Computed values

Within HSE06@PBE, alpha-Cs3Sb2Cl9 (P321) is found to have a theoretical band gap of 2.88 eV. As measured, it has an optical gap of 2.86 eV (single crystal, 295 K, UV-vis absorption edge). Within GGA-PBEsol, anatase-type ZrO2 (I41/amd) (+1% uniaxial strain along [001], other dimensions held) is found to have a mean distance to the nearest neighbour of 2.071 Å, a shortest distance from O to its first shell of neighbours of 2.071 Å and a longest distance from O to its first shell of neighbours of 2.157 Å. HfTe5 (Cmcm) (+1% biaxial strain in the (010) plane) was studied in PBE+D3(BJ), where its longest distance from Te to its first shell of neighbours equals 3.530 Å and its strain normal to the (010) plane equals -0.338 %. Within MACE-MPA-0 (machine-learned potential), TiW (Cmmm) is found to have a volume of 16.1 Å³/atom.